## triclinic CaWN3 [P1, no. 1]
r2SCAN results
volume: 13.5 Å3/atom

## cubic KNa2Bi [Fm-3m, no. 225]
r²SCAN+rVV10 results
volume: 29.8 Å3/atom

## monoclinic yttrium monocarbide (YC) [C2/m, no. 12]
r2SCAN results
volume: 16.5 Å3/atom

## monoclinic RbC2O2 [C2/m, no. 12]
r2SCAN results
volume: 16.4 Å3/atom

## Zr2AsN [R-3m]
r2SCAN results
volume: 15.9 Å3/atom

## cubic Ba2IrTaO6 [Fm-3m, no. 225]
r²SCAN+rVV10 results
volume: 13.2 Å3/atom

## SnSe [Ama2]
r2SCAN results
volume: 28.4 Å3/atom
observed: SnSe (Fm-3m): volume = 27.27 Å³/atom (diffraction)

## MoMn2B4 [Immm]
PBE results
volume: 8.5 Å3/atom

## tetragonal CaTi2N2 [I4/mmm, no. 139]
r2SCAN results
volume: 14.0 Å3/atom

## Pb2UO5 [C2/c]
r2SCAN results
volume: 17.1 Å3/atom

## 1T-Nb2CS2
r²SCAN+rVV10 results
volume: 16.1 Å3/atom
observed: volume = 15.82 Å³/atom (diffraction)

## trigonal MgBe2P2 [P-3m1, no. 164]
r2SCAN results
volume: 14.3 Å3/atom